- magnesium zinc iron oxide (MgZnFe4O8) (F-43m): r²SCAN+U largest atomic moment 4.02 μB, magnetisation 0.00 T, lead of parallel spins over the best other order -6 meV per magnetic atom [experimental value: Mg0.5Zn0.5Fe2O4 (alloy, Fd-3m): saturation magnetisation = 0.35 T (ceramic)]
- LaB3O6 (C2/c): hybrid DFT (HSE06) calculated least direct gap 7.34 eV, calculated band gap with spin-orbit coupling 7.34 eV, density 4.20 g/cm³, energy above competing phases 8 meV/atom [experimental value: density = 4.2 g/cm³ (single crystal, X-ray density, X-ray diffraction)]
- barium mercury sulfide (Ba2HgS3) (Pnma): hybrid DFT (HSE06) calculated least direct gap 2.32 eV, calculated band gap with spin-orbit coupling 2.30 eV
- Mn-Ni-Ga compound MnNi4Ga3 (P4/mmm): DFT (r2SCAN) volume 12 Å³ per atom
- gallium sesquiselenide (Ga2Se3) (R-3c): DFT (r2SCAN) shear modulus 19.1 GPa, Young's modulus 53 GPa [experimental value: Ga2Se3 (F-43m): Young's modulus = 60.5 GPa (Berkovich nanoindentation)]
- lanthanum monogermanide (LaGe) (Pnma): derived from r²SCAN and from the RPA on formation and cohesion (on r²SCAN's orbitals) heat of formation per volume by the RPA 5.20 kJ/cm³
- bismuth tin sulfide (Bi2Sn2S5) (P-3m1): hybrid DFT (HSE06) calculated band gap 0.7 eV
- calcium vanadium oxide (CaV3O8) (Cm): DFT (r2SCAN) density 3.44 g/cm³, energy above competing phases 119 meV/atom, cohesive energy 5.89 eV/atom